First-principles data

Pd8Pt4ScZr3 [I4/mmm]
functional: r2SCAN meta-GGA
volume: 16.0 Å³ per atom

CaScAsF2 [P63mc]
functional: r2SCAN meta-GGA
net moment: 0.00 μB per atom

C3Cl2Nb4 [P-3m1]
functional: r2SCAN+D4
net moment: 0.00 μB per atom

Sc2S3 [R-3c]
functional: r2SCAN+rVV10
density: 2.94 g/cm³
energy above competing phases: 36 meV/atom
cohesive energy: 5.71 eV/atom
experiment: Sc2S3 (Fddd): density = 2.91 g/cm³, cohesive energy = 5.71 eV per atom (heats of formation)

NiAs-type PtSb [P63/mmc]
functional: r2SCAN meta-GGA
energy of formation: -0.43 eV per atom
experiment: formation enthalpy = -105 kJ/mol (298.15 K, direct synthesis calorimetry)

CaO6SbSr2 [P21/c]
functional: r2SCAN meta-GGA
remark: the magnetic order is undecided
net moment: 0.10 μB per atom

Ti3V2Sn3 [P63/mcm]
functional: r2SCAN, from the Fermi surface
mean plasma frequency: 1.64 eV

COS (carbonyl sulfide) [R3m]
functional: the Bethe-Salpeter equation for an X-ray absorption spectrum (on r2SCAN's bands)
cross-section at the first peak of the O K edge by the Bethe-Salpeter equation: 6.04 Mb

AlAs3AuLi3Zn [C2221], wavelength: 780, thickness: 2500, diameter: 30, bias: 5, gap: HSE06, bands: semilocal
functional: AMSET (on r2SCAN's bands)
mobility of electrons in the photodiode: 1032.6 cm²/(V s)
mobility of holes in the photodiode: 129.8 cm²/(V s)

TiSnO4 [Cmmm]
functional: r2SCAN meta-GGA
remark: without LO-TO splitting
top optical phonon: 785 cm⁻¹

Cu6HgSe8Ti2 [P-4m2], temperature: 300, bands: hse06, carriers: electrons, doping: 19
functional: strained cells' stresses (r2SCAN)
longitudinal modulus, as AMSET was given it: 67 GPa

LiO4Rb2Ta [Pca21]
functional: r2SCANh
calculated least direct gap: 5.65 eV
density: 5.00 g/cm³

Fe2O4Pb [Pnma]
functional: r2SCAN+U
volume: 11.7 Å³ per atom

Mg2Al2Ta2O9 [P-3c1]
functional: HSE06 hybrid DFT
calculated least direct gap: 2.01 eV
calculated band gap with spin-orbit coupling: 1.84 eV

GaNi [P6/mmm]
functional: r2SCAN meta-GGA
density: 7.69 g/cm³
energy above competing phases: -2 meV/atom
cohesive energy: 4.15 eV/atom
states at Fermi level: 0.37 per eV per atom

C6HfNb2Ta9 [Cm]
functional: r2SCAN meta-GGA
density: 13.60 g/cm³
energy above competing phases: 75 meV/atom
cohesive energy: 8.20 eV/atom
states at Fermi level: 0.37 per eV per atom

Al3BC7Zr6 [R3m]
functional: r2SCAN meta-GGA
density: 5.54 g/cm³
energy above competing phases: 84 meV/atom
cohesive energy: 6.88 eV/atom

As2Se2S [P21]
functional: r2SCAN+rVV10
volume: 26.5 Å³ per atom

AlV3O6F2 [C2/m]
functional: r2SCAN+U
volume: 10.5 Å³ per atom

Ag2GeNiO4 [P2/m]
functional: r2SCAN+U
shear modulus: 47 GPa
Young's modulus: 129 GPa

MgTe (magnesium telluride) [F-43m], temperature: 300
functional: Boltzmann equation in PET-MAD, on a structure that the potential relaxed and DFT didn't
share of the lattice thermal conductivity that is tunnelling between modes at 300 K by the Boltzmann equation in a learned potential: 1.05 %
share of the heat-carrying phonons' scattering that is by four-phonon collisions at 300 K by the Boltzmann equation in a learned potential: 19.4 %
free path beyond which half of the heat is carried at 300 K by the Boltzmann equation in a learned potential: 163.9 nm
lattice thermal conductivity along a at 300 K by the Boltzmann equation in a learned potential: 17.16 W/(m K)
lattice thermal conductivity along b at 300 K by the Boltzmann equation in a learned potential: 17.16 W/(m K)
lattice thermal conductivity along c at 300 K by the Boltzmann equation in a learned potential: 17.16 W/(m K)

BiO4Sc [Cmmm]
functional: DD-r2SCANH with spin-orbit coupling
calculated band gap: 2.26 eV

Ca2CuO6Os [P-1]
functional: r2SCAN+U
density: 6.18 g/cm³
states at Fermi level: 0.343 per eV per atom

Be2MgO8V2 [P-3], temperature: 300
functional: Boltzmann equation in PET-MAD, on a structure that the potential relaxed and DFT didn't
mean lattice thermal conductivity at 300 K by the Boltzmann equation in a learned potential: 13.24 W/(m K)
lattice thermal conductivity in its best direction at 300 K by the Boltzmann equation in a learned potential: 14.73 W/(m K)
lattice thermal conductivity in its worst direction at 300 K by the Boltzmann equation in a learned potential: 10.26 W/(m K)
ratio of the best direction's lattice thermal conductivity to the worst's at 300 K by the Boltzmann equation in a learned potential: 1.44
mean lattice thermal conductivity with one isotope of each element at 300 K by the Boltzmann equation in a learned potential: 13.29 W/(m K)
mean width of the phonons, as a share of their frequency, at 300 K by the Boltzmann equation in a learned potential: 1.22 %